First-principles data

When cesium yttrium iodide (Cs3Y2I9) in #194 is calculated with PBEsol ΔSCF, scaled to measurement, the estimated position of the lowest-energy 4f–5d absorption of trivalent cerium is 3.15 eV.

We ran r²SCAN+U ΔSCF, scaled to measurement on GaLuBaO2S2 in #62 and found that its estimated position of the lowest-energy 4f–5d absorption of trivalent cerium is 2.16 eV.